Computed values

At the PBEsol level, Zr₂Si₃C₅ (I4̄m2, tetragonal) shows a formation energy from the elements of -0.07 eV atom⁻¹. According to PET-OMat-S+D3(BJ) (machine-learned potential), CsK₂RhO₂ (I4/mmm, tetragonal) has a volume of 23.4 Å³/atom. At the PBEsol level, CaBeSbH (P3m1) shows an electron band mass of 0.51 m0. According to HISS, HfZr₂VN₄ (C2, monoclinic) ((110)-layered antiferromagnetic order) has a computed E_gap of 0.00 eV. At the LDA level, Ge6SSe2Te3 (C2/m) (at 0.5 GPa) shows a computed minimum direct band gap of 0.196 eV. According to MACE-MPA-0 (machine-learned potential), WMo₂CrC₄ (Cm, monoclinic) has a transverse sound velocity vt of the polycrystalline aggregate of 4.103 km s⁻¹ and a θD from elastic constants of 635.2 K. At the LDA level, cubic perovskite strontium ferrate(IV) shows a net spin moment of 0.65 μB/atom. In the lab, it shows a saturation moment per atom of 0.7 μB (in a saturating field, 4 K, pulsed-field magnetization along [111]). According to PBEsol, ordered ZnS₀.₅Se₀.₅ (P4̄m2, tetragonal) has a minimum optical phonon frequency ω_min at the Γ point (imaginary modes negative) of 69.46 1/cm, a mean high-frequency relative permittivity of 6.722 and a n_avg (long-wavelength limit, mean over directions) of 2.593.